At the r2SCAN+D3(BJ) level, WC-type niobium(III) nitride shows a V/N of 10.7 Å^3/atom. Experimentally, it has a volume of 10.44 Å³/atom (diffraction).
At the DFT-LDA level, GeSi3 (P-6m2) (-2% biaxial strain in the (0001) plane) shows a V/N of 19.6 Å^3/atom.
According to HSE, IrCu (Pm$\bar{3}$m) has a V/N of 12.8 Å^3/atom.
At the r2SCAN-L level, Hf$_4$IrAu (P4/mmm) (uniaxially strained by +2% along [001]) shows a V/N of 19.7 Å^3/atom.
At the r²SCAN level, BaCa$_8$P$_6$ (R$\bar{3}$) shows a V/N of 28.1 Å^3/atom.
According to rVV10, Pt$_3$GeSe$_4$Te$_4$ (Cm) has a V/N of 24.7 Å^3/atom.
At the GGA-PBEsol level, YLuH4 (P4/mmm) (1 + 1 superlattice) shows a V/N of 10.8 Å^3/atom.
According to HSE, BaCuAs (P$\bar{6}$m2) has a V/N of 25.2 Å^3/atom.